Calculated properties

* orthorhombic PbSiGe2 (Pmm2), +4.5% uniaxial strain along [100]: rev-vdW-DF2 strain energy 10.93 meV atom⁻¹, uniaxial stress (tension positive) 2.758 GPa
* triclinic La2FeCoO6 (P-1), +4.5% uniaxial strain along [100]: MACE-MPA-0 (machine-learned potential) strain energy 2.852 meV atom⁻¹, uniaxial stress (tension positive) 2.825 GPa
* hexagonal LiCuS (P6_3/mmc), +2% biaxial strain in the (0001) plane: PET-OMat-S+D3(BJ) (machine-learned potential) (remark: doubtful: it relaxed to a cell whose proportions differ from the given one's by over 8%) cell volume per atom 14 A^3/atom
* tetragonal Pb3ZrTi2O9 (P4/mmm): r2SCAN average electron effective mass 0.79 m0
* tetragonal KFe2Se2 (I4/mmm), at 1.5 GPa: PBE (remark: doubtful) DOS within ~0.2 eV of EF 0.508 states/eV per atom
* monoclinic Na5Mn7O16 (P2/m): PBE+U largest local magnetic moment (spin contribution) 4.000 Bohr magnetons
* In4N3As (Amm2), +2% biaxial strain in the (010) plane: LDA calculated electronic band gap 0.0 eV
* Ca2CrOF6 (Cc): PBE+U formation energy per atom -3.5 eV per atom
* InGaAlAs3 (Cm): r2SCAN speed of sound (longitudinal, polycrystalline) 4.952 km s⁻¹, aggregate shear-wave velocity VS 2.830 km s⁻¹, ΘD (elastic) 322.2 K
* Zn2SeTe (Pm): PET-OMat-S+D3(BJ) (machine-learned potential) (remark: without LO-TO splitting) highest phonon wavenumber at q = 0 (without LO–TO splitting) 218 cm⁻¹
* rhombohedral NiCuAl2 (R3m): EAM (force field) (remark: doubtful: it relaxed to a cell whose proportions differ from the given one's by over 8%) polycrystalline shear modulus in the Voigt-Reuss-Hill approximation 29.87 GPa, Hill-averaged Young's modulus 79.78 GPa, elastic tensor component C11 120.4 GPa, elastic tensor component C12 57.90 GPa, elastic tensor component C13 56.12 GPa, elastic tensor component C33 150.0 GPa
* diamond cubic Si: optB86b-vdW cell volume per atom 20 A^3/atom; vs observed: volume 20.02 Å³/atom (298 K, diffraction)
* hexagonal TaNbS2Te2 (P-6m2), +3% biaxial strain in the (0001) plane, other dimensions held: LDA DOS within ~0.2 eV of EF 0.875 states/eV per atom
* fluorite ZrO2, at 7.5 GPa: PBE (remark: without LO-TO splitting) highest phonon wavenumber at q = 0 (without LO–TO splitting) 574 cm⁻¹; vs observed: ZrO2 (monoclinic, P21/c) at ambient pressure: highest zone-centre phonon 753 cm⁻¹ (powder, Raman spectroscopy)
* trigonal InGaSe2 (P-3m1): PET-OMAD-S+D3(BJ) (machine-learned potential) polycrystalline shear modulus in the Voigt-Reuss-Hill approximation 18.29 GPa, Hill-averaged Young's modulus 46.84 GPa, elastic tensor component C11 77.00 GPa, elastic tensor component C12 28.31 GPa, elastic tensor component C13 15.97 GPa, elastic tensor component C33 54.06 GPa
* BaCa3O4 (C2/m), -0.75% biaxial strain in the (010) plane: PET-OMat-S (machine-learned potential) cell volume per atom 16 A^3/atom
* AuAg7InBi (Pm): vdW-DF-C09 cell volume per atom 19 A^3/atom
* tetragonal Th2SbN2 (I4/mmm), -1% biaxial strain in the (001) plane: PBEsol cell volume per atom 22 A^3/atom; vs observed: unstrained Th2SbN2 (I4/mmm): volume 22.25 Å³/atom (diffraction)
* rhombohedral Bi, -0.75% biaxial strain in the (0001) plane: PBEsol a-axis lattice constant 4.490 Å, c lattice constant 11.73 Å, volumetric mass density 10.17 g/cm3, average nearest-neighbour interatomic distance 3.069 Å, minimum first-shell distance around Bi 3.069 Å, longest Bi–neighbour distance in the first coordination sphere 3.443 Å; vs observed: unstrained Bi (R-3m): density 9747 kg/m³; unstrained Bi (hex, R-3m): a = 4.546, c = 11.86 Å
* monoclinic LiMgGa2 (P2/m): r2SCAN (remark: doubtful) cell volume per atom 17 A^3/atom
* cubic SiS2 (Pa-3): PBE+D3(BJ) cell volume per atom 15 A^3/atom; vs observed: SiS2 (I-42d): volume 21.34 Å³/atom (diffraction)
* tetragonal Hg2BrI (I4mm), +3% biaxial strain in the (110) plane: PBEsol cell volume per atom 34 A^3/atom
* rhombohedral In2TeSe (R3m): optB88-vdW (remark: doubtful: the gap is so narrow that the bands may be crossed or inverted) calculated electronic band gap 0.1 eV
* PbO, isolated sheet, -2% biaxial strain in its plane: PBE average nearest-neighbour interatomic distance 2.333 Å, thickness t measured between outermost atomic centres 2.457 Å, minimum first-shell distance around O 2.333 Å, longest O–neighbour distance in the first coordination sphere 2.333 Å